DFT results

Calculations on Ga2Al3PAs4 (Imm2) (on the lattice of In2Al3PAs4) with hybrid DFT (HSE06) yield a theoretical band gap of 1.63 eV.
Calculations on AgNCO (P2$_1$/m, #11) with r²SCAN+D3(BJ) yield a theoretical band gap of 3.36 eV.
With hybrid DFT (HSE06), we obtain for ScZr$_3$Co$_8$ (R3m, #160) a theoretical band gap of 0.00 eV.
With TPSS, we obtain for NaNCO (Cmcm, #63) (keeping the AgNCO lattice) a theoretical band gap of 5.06 eV.
Measurements on K2Ti4O9 (C2/m) find a band gap of 3.54 eV (optical absorption edge). With hybrid DFT (HSE06), we obtain for potassium tetratitanate (C2/m, #12) a theoretical band gap of 4.92 eV.
Calculations on C$_{16}$H$_4$Cl$_4$N$_4$ (P$\bar{1}$, #2) with r²SCAN+D3(BJ) yield a theoretical band gap of 1.73 eV.
Experimentally, LaRbS2 (R-3m) has an optical gap of 3.84 eV (at room temperature, from photoluminescence excitation spectra, on an Eu-doped single crystal). With M11, we obtain for rhombohedral LaRbS2 (R-3m, rhombohedral) a theoretical band gap of 7.93 eV.
With DFT-PBEsol, we obtain for BaMg$_2$LaFe (P4/mmm, #123) (biaxially strained by -2% in the (001) plane) a theoretical band gap of 0.00 eV.
In the lab, SrFeO3 (Pm-3m) shows a band gap of 0.0 eV (film, ellipsometry). Calculations on perovskite strontium ferrate(IV) (biaxially strained by +2% in the (111) plane) with optB88-vdW yield a theoretical band gap of 0.00 eV.
With PBEsol+DMFT, we obtain for Zr$_4$WMn$_5$ (P4/mmm, #123) a theoretical band gap of 0.00 eV.
Calculations on C$_{11}$H$_6$ClO$_3$P (P$\bar{1}$, #2) with PBE0 yield a theoretical band gap of 4.15 eV.
With DFT (LDA), we obtain for Ge$_2$N$_2$O (Imm2, #44) (biaxially strained by -1% in the (100) plane) a theoretical band gap of 3.26 eV.
Calculations on Al6Te7Se (Pm) (at 1.5 GPa) with BEEF-vdW yield a theoretical band gap of 0.00 eV.
Calculations on C$_3$H$_6$Cl$_6$Si$_3$ (P$\bar{1}$, #2) (at p = 1 GPa) with rev-vdW-DF2 yield a theoretical band gap of 5.16 eV.
Calculations on Ti$_4$NbC$_3$N$_2$ (R$\bar{3}$m, #166) with DFT (r2SCAN) yield a theoretical band gap of 0.00 eV.
With hybrid DFT (HSE06), we obtain for Ga$_4$In$_4$P$_5$As$_3$ (Pmm2, #25) a theoretical band gap of 1.29 eV.
With PBEsol+DMFT, we obtain for Nb2Pd (Fmmm) a theoretical band gap of 0.00 eV.
Calculations on Sr$_6$SnO$_8$ (Fm$\bar{3}$m, #225) with hybrid DFT (HSE06) yield a theoretical band gap of 3.96 eV.
With DFT (LDA), we obtain for SnHgSe$_2$ (Cm, #8) a theoretical band gap of 0.00 eV.
With HSE06+D3, we obtain for C$_{12}$H$_{24}$N$_2$Te$_2$ (P$\bar{1}$, #2) a theoretical band gap of 1.76 eV.
Calculations on CoNi$_4$Cu$_3$ (Cmmm, #65) with hybrid DFT (HSE06) (remark: doubtful: it relaxed to a cell whose proportions differ from the given one's by over 8%) yield a theoretical band gap of 0.00 eV.
Calculations on PbMg$_2$Cl$_6$ (P$\bar{3}$1m, #162) (under +3.38% shear between [1$\bar{1}$00] and [11$\bar{2}$0]) with DFT (r2SCAN) yield a theoretical band gap of 4.69 eV.
Calculations on TaFeCo$_4$ (F$\bar{4}$3m, #216) with hybrid DFT (HSE06) yield a theoretical band gap of 0.00 eV.
With hybrid DFT (HSE06), we obtain for CdNiO$_2$ (Pmmm, #47) (keeping the MgNiO$_2$ lattice) a theoretical band gap of 2.27 eV.